DFT results

According to DFT-LDA, the (100) surface of PtAl3 (Pnma) (13.7 Å film) (remark: doubtful: it includes the strain energy of another functional's geometry) has a surface energy of 1.74 J m-2.
At the MS-PBEl level, Co2Sn3 (P63/mmc) (remark: doubtful: it includes the strain energy of another functional's geometry) shows a formation energy of -0.04 eV atom⁻¹.
According to HSE06 hybrid DFT, neutral Y on the Al site in AlPtY2 (P4/mmm, #123) (32-atom supercell, elemental reference states) (remark: doubtful: it includes the strain energy of another functional's geometry) has a ΔEf of 1.79 eV.
According to r²SCAN+SOC, BiP (bismuth phosphide) (P2/m, #10) has an electronic density of states near the Fermi level (within about 0.4 eV) of 0.156 states/eV per atom.
According to DFT (PBEsol), MnP-type NiSi (Pnma) has an average volume per atom of 11.8 Å^3/atom. In experiments on it, the volume is 12.15 Å³/atom (diffraction).
At the DFT (PBEsol) level, a neutral Bi-on-Pd antisite (site 1 of 4) in HfPd9Bi2 (P4/mmm) (24-atom cell, from the pure elements) shows a ΔEf of 3.23 eV.
According to SOGGA11, a P-for-O substitution in rhombohedral perovskite lanthanum gallate (doped with 4.17% phosphorus) has a M_tot per cell of 1 μB and a largest on-site spin moment of 0.257 μB.
According to r2SCAN meta-GGA, V2Ta3C5 (C2/m, #12) has a calculated energy band gap of 0.00 eV.
At the r2SCAN meta-GGA level, the (110) surface of W4Cr5 (I4/mmm) (12.6 Å film) shows a ⟨dNN⟩ of 2.498 Å, a slab thickness between the outermost nuclei of 10.43 Å and a shortest interatomic distance of 2.377 Å.
At the HSE06 hybrid DFT level, a Co-for-Cu substitution in ZrCuP2 (P4/nmm, #129) (sublattice concentration 1/8) shows an electronic density of states near the Fermi level (within about 0.4 eV) of 0.218 states/eV per atom.
At the r2SCAN meta-GGA level, W substituting for Nb in 2H-NbSe2 (P63/mmc) (1 in 8) (remark: doubtful: it includes the strain energy of another functional's geometry) shows a substitution energy E_sub of 1.14 eV.
At the PBEsol+DMFT level, Ni2FeCa4C5 (C2/m, #12) (remark: not the ground state) shows a largest lasting magnetic moment of any d shell in the paramagnetic regime of 1.750 μB, a max. d-shell μ_inst of 2.216 μB and a m*/m_band of 3.843.
At the HSE06+D3 level, SnTiS3Se (Pm, #6) shows an average volume per atom of 22.4 Å^3/atom.
At the GAM level, Al2Pt3Sc(10-10) surface (P63/mmc, #194) (11.1 Å slab) (remark: doubtful: it includes the strain energy of another functional's geometry) shows a surface energy of 2.00 J m-2.
At the HSE06 hybrid DFT level, Mo4W4Nb3(110) surface (C2/m, #12) (8.9 Å slab) shows a calculated energy band gap of 0.00 eV.
At the r2SCAN meta-GGA level, CoY2S (P21/m, #11) shows an average volume per atom of 21.3 Å^3/atom.
At the DFT (PBEsol) level, a P-for-O substitution (site 1 of 2) in MoFeMn2O6 (R3, #146) (sublattice concentration 1/24) (remark: doubtful) shows a substitution energy E_sub of 3.96 eV.
According to DFT-LDA, Si substituting for Li (site 3 of 3) in Li7TaO6 (R3) (3.57% Si) has a calculated maximum bandgap in the neighbourhood of the Fermi energy of 2.107 eV and a calculated energy gap between occupied and unoccupied states of 0.294 eV.
At the r2SCAN meta-GGA level, a vanadium-for-Nb substitution in Pd2MnNb (P4/mmm, #123) (sublattice concentration 1/8) (remark: doubtful) shows an electronic density of states near the Fermi level (within about 0.4 eV) of 0.474 states/eV per atom, an electron spin polarization in an energy window around EF of -80.46 %, a M_tot per cell of 14.77 μB and a largest on-site spin moment of 3.648 μB.
At the HSE06 hybrid DFT level, the (11-20) surface of TlAsTe2 (R3m) (8.3 Å film) shows a ⟨dNN⟩ of 2.762 Å, a slab thickness between the outermost nuclei of 7.052 Å and a shortest interatomic distance of 2.604 Å.
According to r²SCAN+SOC, Ga substituting for B in CaNi4B (P6/mmm) (1 in 6) has an electronic density of states near the Fermi level (within about 0.4 eV) of 0.838 states/eV per atom.
According to r2SCAN meta-GGA, a Na-for-Zn substitution (site 2 of 8) in ZnS (zinc sulfide) (P3m1, #156) (sublattice concentration 1/24) has a substitution energy E_sub of 1.36 eV.
At the rMS-RPBEl level, FeScSi(100) surface (P4/nmm, #129) (5.8 Å slab) shows a work function φ of 3.85 eV.
According to N12-SX, the (10-10) surface of MgTiN2 (R-3m) (3.5 Å film) (remark: doubtful: it includes the strain energy of another functional's geometry) has a surface energy of 2.44 J m-2.